{"compound": "wurtzite-stannite Cu₂ZnGeS₄", "space_group": "Pmn2₁", "method": "PET-OMat-S (machine-learned potential)", "mean atomic volume [Å^3/atom]": 19.0}
{"compound": "trigonal W₂SeTe₃", "space_group": "P-3m1", "method": "rev-vdW-DF2", "mean atomic volume [Å^3/atom]": 24.2}
{"compound": "trigonal Cd₃SeTe₂", "space_group": "P-3m1", "method": "SevenNet-l3i5 (machine-learned potential)", "mean atomic volume [Å^3/atom]": 27.1}
{"compound": "SiO2", "space_group": "Cc", "method": "non-SCC DFTB (tight binding)", "mean atomic volume [Å^3/atom]": 14.3, "lab value": "volume = 14.74 Å³/atom (diffraction)"}